Computed values

| Crystal | Space group | Functional | Result | measured |
|---|---|---|---|---|
| ZnAl2Te4 | I-4 | AFQMC on cohesion (against r²SCAN+rVV10) | correction by AFQMC to the cohesive energy -0.12 eV per atom | - |
| Co2MnAl | Fm-3m, #225 | r²SCAN+DMFT at 600 K with a fixed double counting, paramagnetic | paramagnet's gap by DMFT 0.0 eV | - |
| CsCeS2 | R-3m, #166 | r²SCAN+rVV10 | density 4.44 g/cm³; energy above competing phases -139 meV/atom; cohesive energy 4.95 eV/atom | - |
| LaBi3S6(10-1) | P21/m, #11 | r²SCAN+rVV10 | surface energy 0.5 J/m2 | - |
| TaMo2 | I4/mmm, #139 | DFT-r2SCAN | net magnetic moment 0.0 μB/atom | - |
| OsSbS | P21/c, #14 | the RPA on a reaction (on r²SCAN's orbitals) | energy given off on taking up O2 by the RPA 4.33 eV per molecule | - |
| V2C | P-3m1 | DFT-r2SCAN | volume 11 Å³/atom | V2C (Pbcn): volume 10.99 Å³/atom (diffraction) |
| AgTe2 | Pa-3, #205 | DFT-HSE06 | calculated band gap 0.0 eV | - |
| Ge3Te4(0001) | R-3m, #166 | r²SCAN+rVV10 | surface energy 0.2 J/m2 | - |
| AgAsO2 | C2, #5 | DFT-r2SCAN | density 5.35 g/cm³; energy above competing phases 53 meV/atom; cohesive energy 3.74 eV/atom | - |
| Fe2VGa | Fm-3m, #225 | DFT-r2SCAN | volume 12 Å³/atom | - |
| Ta4AlC3 MAX phase | - | DFT-r2SCAN | bulk modulus 249 GPa | bulk modulus 260 GPa |
| Th3Si4(112) | Immm, #71 | DFT-r2SCAN | work function 3.5 eV | - |
| B2 MnNi(210) | Pm-3m, #221 | DFT-r2SCAN | surface energy 2.2 J/m2 | - |
| K2HgGeTe4 | I-42m, #121 | r²SCAN+rVV10 | net magnetic moment 0.0 μB/atom | - |
| As | I213, #199 | DFT-HSE06 | calculated least direct gap 1.83 eV | As (black arsenic, Cmce): band gap 0.3 eV (direct, bulk) |